{"formula": "C18Cl12", "sg": "C2/c", "xc": "LDA", "mean electron effective mass [m_e]": 2.08}
{"formula": "BaAuAg", "sg": "C2/m", "case": "uniaxial strain ∥ [100]: -2.25%", "xc": "vdW-DF-C09", "density of states within about 0.2 eV of the Fermi level [states/eV per atom]": 0.395}
{"formula": "W2Mo2SSe7", "sg": "P3m1", "case": "+1.5% biaxial strain in the (0001) plane, other dimensions held", "xc": "LDA", "remark": "doubtful: the gap is so narrow that the bands may be inverted", "hole mass (harmonic mean over directions) [m_e]": 1.088}
{"formula": "Sr3Mg4Y", "sg": "P4/mmm", "xc": "GGA-PBEsol", "density of states within about 0.2 eV of the Fermi level [states/eV per atom]": 0.932, "shear modulus (Hill average) [GPa]": 14.36, "Young's modulus (Hill average) [GPa]": 36.08, "elastic constant C11 [GPa]": 33.83, "elastic constant C12 [GPa]": 21.63, "elastic constant C13 [GPa]": 19.61}
{"formula": "VCrFe", "sg": "P4/nmm", "xc": "LDA", "formation energy [eV/atom]": -0.13}
{"formula": "CaSrO4", "sg": "C2/m", "case": "at a pressure of 12 GPa", "xc": "HSE06+BSE", "binding energy of the lowest direct exciton [eV]": 1.850, "refractive index at 589 nm with excitons": 1.855}
{"formula": "Ca2Hf2ZrO8", "sg": "C2/m", "xc": "TASK", "remark": "doubtful", "hole mass (harmonic mean over directions) [m_e]": 2.275}
{"formula": "Co2BO3F", "sg": "R-3c", "xc": "r²SCAN", "remark": "not the ground state", "bulk modulus [GPa]": 87}
{"formula": "Sc4BiS3", "sg": "Pmmm", "xc": "r²SCAN", "density of states within about 0.2 eV of the Fermi level [states/eV per atom]": 0.502}
{"formula": "C5Cl2BrI2N", "sg": "P21/c", "xc": "rVV10", "volume [Å³/atom]": 21.6}
{"formula": "SiO2 (silica)", "sg": "I41/amd", "xc": "RPA@r2SCAN", "formation energy [eV/atom]": -2.87, "observed": "SiO2 (quartz, P3121): formation enthalpy -914.4 kJ/mol, or -3.159 eV/atom (298 K)"}
{"formula": "In3GaP4", "sg": "R-3m", "case": "at 6 GPa", "xc": "TPSS", "remark": "doubtful: the k-mesh, or the interpolation on it, may be too coarse", "density of states within about 0.2 eV of the Fermi level [states/eV per atom]": 0.448}
{"formula": "MgBeSnPbP4", "sg": "Aem2", "xc": "GGA-PBEsol", "remark": "doubtful: the gap is so narrow that the bands may be inverted", "hole mass (harmonic mean over directions) [m_e]": 0.208}
{"formula": "RbVS2", "sg": "R-3m", "xc": "HSE06", "net magnetic moment [μB/atom]": 0.50}
{"formula": "Hf3CdC2", "sg": "P63/mmc", "xc": "PET-OMAD-S (machine-learned potential)", "volume [Å³/atom]": 15.6}
{"formula": "Hf3S", "sg": "P6322", "xc": "mBEEF", "formation energy [eV/atom]": -0.62}
{"formula": "TiMnPtZn", "sg": "I-4m2", "xc": "PBEsol+SOC", "density of states within about 0.4 eV of the Fermi level [states/eV per atom]": 0.969, "largest spin moment on one atom [μB]": 2.624, "largest orbital moment on one atom, in size [μB]": 0.027}
{"formula": "Ti3Ga3Al2", "sg": "Pmmm", "xc": "GGA-PBEsol", "density of states within about 0.2 eV of the Fermi level [states/eV per atom]": 0.543, "shear modulus (Hill average) [GPa]": 78.15, "Young's modulus (Hill average) [GPa]": 192.0, "Poisson's ratio (Hill average)": 0.228, "longitudinal speed of sound in a polycrystal [km/s]": 6.347, "transverse speed of sound in a polycrystal [km/s]": 3.766}
{"formula": "HfCo6Ge6", "sg": "P6/mmm", "xc": "r²SCAN", "formation energy [eV/atom]": -0.17}
{"formula": "Cd3Zn3S2Te4", "sg": "Pm", "xc": "Stillinger-Weber (force field)", "volume [Å³/atom]": 27.9}
{"formula": "MnIrCoAl", "sg": "P4/nmm", "xc": "r2SCAN+SOC", "density of states within about 0.2 eV of the Fermi level [states/eV per atom]": 0.626, "largest spin moment on one atom [μB]": 3.348, "largest orbital moment on one atom, in size [μB]": 0.032}
{"formula": "H2CdF4", "sg": "C2/m", "case": "at 7.5 GPa", "xc": "HSE06", "mean electron effective mass [m_e]": 0.49}
{"formula": "Sn6Ge5Pb", "sg": "P3m1", "xc": "r²SCAN", "formation energy [eV/atom]": 0.15}
{"formula": "Nb2Ru2GeSi", "sg": "Pmc21", "xc": "GGA-PBEsol", "computed band gap [eV]": 0.00}
{"formula": "CO2 (carbon dioxide)", "sg": "Fm-3m", "xc": "N12-SX", "remark": "doubtful: it includes the strain energy of another functional's geometry", "energy relative to the Pa-3 structure [meV/atom]": 4227}
{"formula": "PbNbF6", "sg": "Fm-3m", "xc": "PET-MAD-S 1.6 (machine-learned potential)", "lowest optical phonon at the zone centre (negative if imaginary) [cm⁻¹]": -52.42}
{"formula": "Be5Fe", "sg": "F-43m", "case": "+3% uniaxial strain along [001]", "xc": "HSE12s", "net magnetic moment [μB/atom]": 0.42}
{"formula": "Al5P2As2Sb", "sg": "C2", "xc": "HSE06", "computed band gap [eV]": 1.94}
{"formula": "MnGa4", "sg": "Im-3m", "case": "[110]–[001] shear strain: +1.5%", "xc": "LDA", "remark": "not the ground state", "density of states within about 0.2 eV of the Fermi level [states/eV per atom]": 0.539, "spin polarisation near the Fermi level [%]": 33.95, "largest spin moment on one atom [μB]": 0.442, "observed": "MnGa4 (Im-3m): ordered moment 0.8 μB (for Mn, at 1.5 K, by neutron powder diffraction, on a polycrystal)"}
{"formula": "L10 NbIr", "case": "-2.4% (100) biaxial strain, out-of-plane dimension fixed", "xc": "PBEsol+DMFT", "largest lasting moment of a d shell in the paramagnet [μB]": 0.084, "largest instantaneous moment of a d shell [μB]": 1.710, "mass enhancement of the quasiparticles": 1.069}
{"formula": "Ta2Nb2SiC2", "sg": "R3m", "case": "+2.4% (0001) biaxial strain, out-of-plane dimension fixed", "xc": "GGA-PBEsol", "remark": "doubtful", "energy relative to the unstrained cell [meV/atom]": 23.10}
{"formula": "3R-CaGe2", "sg": "R-3m", "xc": "TM", "density of states within about 0.2 eV of the Fermi level [states/eV per atom]": 0.190, "mean Fermi velocity [10⁵ m/s]": 4.385}